Simulation summary

3R-copper gallium oxide (under 7.5 GPa) was studied in MVS, where its calculated Eg (direct) equals 2.418 eV. Experiment gives CuGaO2 (Pna21) at ambient pressure a band gap of 1.47 eV (powder, diffuse reflectance absorption edge). Within PBE0, Ca2SeTe in P-6m2 is found to have a calculated band gap of 3.8 eV.